[r2SCAN+rVV10] AgCl5Cs2Cu (P4/mmm): largest atomic magnetic moment = 0.46 μB, saturation magnetisation μ_0M_s = 0.00 T, magnitude of the spin polarisation of the Fermi-level density of states = 0.0 %, energy advantage of parallel spin alignment over the best alternative arrangement = -13 meV per magnetic atom
[r²SCAN] Na3Ag(PO4)2 (C2/m): largest atomic magnetic moment = 0.72 μB, saturation magnetisation μ_0M_s = 0.00 T, energy advantage of parallel spin alignment over the best alternative arrangement = -40 meV per magnetic atom
[r2SCAN+U] CeMn2O6 (P-31m) (remark: the magnetic order is undecided): largest atomic magnetic moment = 2.56 μB, saturation magnetisation μ_0M_s = 0.00 T, energy advantage of parallel spin alignment over the best alternative arrangement = 0.0 meV per magnetic atom
[r2SCAN+U] Cr2F5 (P-1): largest atomic magnetic moment = 2.91 μB, saturation magnetisation μ_0M_s = 0.00 T, energy advantage of parallel spin alignment over the best alternative arrangement = -74.1 meV per magnetic atom; vs experimental value: Cr2F5 (C2/c): ordered moment = 3.59 μB (for Cr, the larger of two sites', assigned to Cr²⁺, at 2 K, by neutron diffraction, on a powder)